Q: What does PET-MAD-S 1.6 (machine-learned potential) give for the (100) surface of HfTi2C in Cmmm (4.6 Å film)?
A: The surface energy σ is 2.06 J m-2.

Task: estimate the r2SCAN+rVV10 result for a calcium substitutional on magnesium in ordered Mg0.5Zn1.5Ga in Immm (1 out of 6).
Answer: electronic density of states near the Fermi level (within about 0.4 eV) 0.249 states/eV per atom

Q: What does r2SCAN give for TlHClBr (010) in Cm (d_slab = 7.5 Å)?
A: The ionization potential is 6.32 eV.

Task: estimate the r2SCAN result for a molybdenum substitutional on gallium in α-AgGaO2 (1 out of 7).
Answer: a 3.026 Å, unit cell dimension c 18.66 Å, ⟨dNN⟩ (dopant site, 6-fold coordination) 2.098 Å and ΔV_atom/V_atom 2.508 %

Q: What does HSE06 give for the (010) surface of TaMn2B4 in Immm (6.2 Å film)?
A: The electronic density of states near the Fermi level (within about 0.2 eV) is 0.312 states/eV per atom, the spin polarisation near the Fermi level is 17.63 % and the highest spin moment of any atom is 3.486 Bohr magnetons.

Task: estimate the PBEsol result for substitutional lithium in 2H-Ag (1 out of 36).
Answer: substitution energy E_sub -0.55 eV

Task: estimate the HISS result for Mo4Rh5Zn (101) in P4/mmm (d_slab = 5.4 Å) (remark: doubtful: it includes the strain energy of another functional's geometry).
Answer: surface energy σ 2.90 J m-2

Q: What does r2SCAN+rVV10 give for NaNiO2 (100) in Pmmn (d_slab = 4.2 Å)?
A: The net magnetization is 0.58 μB/atom.

Task: estimate the HSE06 result for a lithium substitutional on copper in Zr4CuAs in P4/mcc (1 out of 4).
Answer: electronic density of states near the Fermi level (within about 0.4 eV) 0.683 states/eV per atom

Task: estimate the HSE06 result for BaSc2O4 in I4_1/amd.
Answer: computed maximum bandgap in the neighbourhood of the Fermi energy 4.853 eV and computed energy gap between occupied and unoccupied states 4.853 eV

Q: What does r2SCAN give for TiAuZnGa in P-1?
A: The a is 3.891 Å, the unit-cell parameter b is 3.917 Å, the unit cell dimension c is 4.102 Å, the ρ is 10.09 g/cm³, the ⟨dNN⟩ is 2.760 Å and the avg. distance from Ga to its 12 NNs is 2.808 Å.

Task: estimate the r2SCAN+rVV10 result for TcBr3 in Pmmn.
Answer: a 6.008 Å, unit-cell parameter b 11.03 Å and unit cell dimension c 6.373 Å
Experimentally, it has a = 5.976, b = 11.062, c = 6.387 Å (149 K, diffraction, on the paper's own axes).

Q: What does PBEsol give for Cs2Bi2O5 in P1?
A: The a is 5.898 Å, the unit-cell parameter b is 6.641 Å, the unit cell dimension c is 6.914 Å, the ρ is 6.045 g/cm³, the ⟨dNN⟩ is 2.282 Å and the avg. distance from Cs to its 4 NNs is 3.036 Å.

Q: What does PET-OMat-S (machine-learned potential) give for Bi2SSeTe in P2_1/m (remark: doubtful: it includes the strain energy of another functional's geometry)?
A: The formation energy from the elements is -0.31 eV/atom.

Q: What does LDA give for TiSi3C4 (010) in Cm (d_slab = 7.8 Å)?
A: The computed smallest valence-to-conduction band gap at the same k-point is 1.068 eV.

Q: What does MS-PBEl give for a two-dimensional structure of TiSTe in R-3m (1-layer) (remark: doubtful)?
A: The work function Φ is 4.51 eV.

Task: estimate the r2SCAN result for HfFePtAl (110) in F-43m (d_slab = 8.7 Å).
Answer: computed band gap 0.00 eV

Q: What does SevenNet-0 (machine-learned potential) give for CsBr3 in Pnma?
A: The cell volume per atom is 42.9 Å3/atom.

Q: What does HSE06 give for BaSr8MgLa2 in Imm2?
A: The computed band gap is 0.00 eV.

Q: What does PBEsol give for the (111) surface of Cs2WBr6 in Fm-3m (6.1 Å film)?
A: The work function Φ is 4.03 eV.

Q: What does HSE06 give for Ta4W3Ir in Pmmm?
A: The formation energy from the elements is -0.30 eV/atom.

Task: estimate the HSE06 result for Nb3CoC4 in Pm-3m.
Answer: B0 305 GPa

Q: What does r2SCAN give for a sheet of VSn2Se6 in R-3 (2 layers) (remark: not the ground state; doubtful)?
A: The work function Φ is 5.85 eV.

Task: estimate the LDA result for a neutral gallium-on-nitrogen antisite (next to 1 Ga) in Ca2InGaN2 in P4mm (24-atom host supercell).
Answer: electronic density of states near the Fermi level (within about 0.4 eV) 0.235 states/eV per atom